## ZnAl2O4 (zinc aluminate) (I41/amd, no. 141), Sn_{Al} center, substituted fraction x = 1/8
DFT-PBE results
remark: doubtful
substitution energy: 6.22 eV

## ordered W0.25Mo0.75Se1.25Te0.75 (P3m1, no. 156), Se_{Te}⁰ center (site 1 of 3), pure-element reservoirs, 36-atom supercell
rev-vdW-DF2 results
E_f: -0.84 eV

## RuCoAl2 (100) (P21, no. 4), 9.3-Å-thick slab
DFT (LDA) results
γ_surf: 3.14 J m⁻²

## ordered Mg0.5Cd0.5Se (R3m, no. 160), V_{Se}⁰ center (next to 3 Cd and 1 Mg), pure-element reservoirs, 28-atom supercell
r2SCAN+D4 results
E_f: 3.12 eV

## Al4P3As (R3m), (11-20) surface, 9.8 Å film
PBE+D3(BJ) results
calculated Eg (direct): 1.182 eV

## Cd6S5Se (P3m1, no. 156), Bi_{Cd} center (site 3 of 6), substituted fraction x = 1/18
DFT-PBE results
substitution energy: 2.02 eV

## 3R-WS2 (R3m), sheet, 1 layer
vdW-DF-cx results
electron affinity: 3.83 eV

## WC-type tantalum monocarbide
DFT-r2SCAN results
mean atomic volume: 11.5 Å3/atom
experiment: TaC (Fm-3m): volume 11.04 Å³/atom (diffraction)

## HfNbO4 (100) (Pmmn, no. 59), 5.4-Å-thick slab
DFT-PBE results
density of states within about 0.2 eV of the Fermi energy: 0.311 states/eV per atom

## NbW2Mo3S6Se6 (P-62m, no. 189)
DFT (LDA) results
remark: doubtful: it includes the strain energy of another functional's geometry
E_f: -0.91 eV per atom

## BiSbTe2 (P3m1, no. 156), Sb_{Te}⁰ center (site 5 of 6), pure-element reservoirs, 36-atom supercell
DFT-r2SCAN results
remark: doubtful: it includes the strain energy of another functional's geometry
E_f: 0.77 eV

## GaAl5As6 (P3m1), Si substituting for Ga, 1 in 4
DFT-PBEsol results
cell length a: 4.014 Å
lattice parameter c: 19.74 Å
mean distance between the dopant and its 4 nearest neighbours: 2.409 Å
relative change in volume per atom: -0.113 %

## VFe (Pm-3m), (110) surface, 12.0 Å film
DFT-PBEsol results
γ_surf: 2.64 J m⁻²

## Na6AgAuO2 (Fm-3m, no. 225)
DFT-r2SCAN results
mean atomic volume: 19.0 Å3/atom

## Hf2ZrSe2S3Te, two-dimensional crystal
DFT (LDA) results
E_vac − E_VBM: 5.41 eV

## PtAg (11-20) (P-6m2, no. 187), 4.2-Å-thick slab
EAM (force field) results
γ_surf: 1.98 J m⁻²

## ordered CdBiO2Br0.5Cl0.5 (Pm, no. 6)
PBE+D3 results
E_f: -1.22 eV per atom

## cubic perovskite potassium nickel trifluoride, V_{F}⁰ center, supercell of 40 atoms
PBEsol+U results
remark: doubtful: the moment doesn't fit the electron count, so bands are partly filled on this k-mesh
net spin magnetisation per cell: 0.813 μB
largest single-site spin moment (m_max): 1.814 μB

## Heusler VMn2Al (Fm-3m), (110) surface, 4.1 Å film
DFT-PBEsol results
remark: doubtful
density of states within about 0.2 eV of the Fermi energy: 0.870 states/eV per atom
spin polarization near EF: -42.27 %
largest single-site spin moment (m_max): 2.158 μB

## HfReS2Se2 (P-6m2, no. 187)
LAK results
density of states within about 0.4 eV of the Fermi energy: 0.331 states/eV per atom

## InGaAlAs3 (100) (Imm2, no. 44), 10.3-Å-thick slab
DFT-PBEsol results
electron affinity: 4.35 eV

## ZrLi (P4/nmm), (100) surface, 9.0 Å film
DFT-r2SCAN results
remark: doubtful: it includes the strain energy of another functional's geometry
γ_surf: 1.20 J m⁻²

## ordered Hg0.5Cd0.5Se (11-20) (P3m1, no. 156), 4.4-Å-thick slab
PBE+D4 results
calculated Eg (direct): 1.901 eV

## ordered Zr0.25Ti0.75O2 (100) (Cmmm, no. 65), 9.7-Å-thick slab
DFT-HSE06 results
calculated Eg: 3.08 eV

## FeTeSe (100) (Pmn21, no. 31), 9.4-Å-thick slab
DFT-PBE results
remark: doubtful
mean nearest-neighbour distance: 2.361 Å
slab thickness between the outermost nuclei: 7.754 Å
minimum interatomic distance: 2.248 Å

## ordered Cd0.2Zn0.8Te (R3m, no. 160)
PET-OMAD-S (machine-learned potential) results
bulk modulus: 46 GPa

## ScVS2Se2 (P3m1, no. 156)
vdW-DF-C09 results
density of states within about 0.4 eV of the Fermi energy: 0.516 states/eV per atom
spin polarization near EF: -7.26 %
largest single-site spin moment (m_max): 0.748 μB

## wurtzite cadmium telluride (11-20) (P63mc, no. 186), 11.6-Å-thick slab
DFT-r2SCAN results
electron affinity: 3.82 eV
experiment: CdTe (F-43m): electron affinity 4.4 eV (approximate value)

## h-ScN (P63/mmc)
DFT (LDA) results
remark: doubtful: the gap is so narrow that the bands may be inverted
directionally averaged hole effective mass (harmonic mean): 0.330 m_0

## TiSnSi8C10 (R3m, no. 160)
r2SCAN+rVV10+SOC results
E_f: -0.13 eV per atom

## HfSnSi2O8 (I-4m2, no. 119), V_{Sn}⁰ center, supercell of 48 atoms
revPBE results
net spin magnetisation per cell: 4 μB
largest single-site spin moment (m_max): 0.360 μB

## ordered WS1.5Te0.5 (P3m1, no. 156), V_{W}⁰ center (next to 3 S and 3 Te), supercell of 24 atoms
PBE+D3(BJ) results
remark: doubtful: the moment doesn't fit the electron count, so bands are partly filled on this k-mesh
calculated energy separation between the highest filled and lowest empty states: 0.000 eV